DFT results

crystal & space group & method & density of states within about 0.2 eV of the Fermi level [states/eV per atom] & largest spin moment on one atom [μB] & experiment \\
\hline
cubic perovskite CaFeO3 & Pm-3m & WC+SOC & 0.230 & 2.662 & CaFeO3 (Pnma): ordered moment 3.5 μB (for Fe, the larger of two Fe moments, in a spiral model, at 15 K, by neutron diffraction, on a powder) \\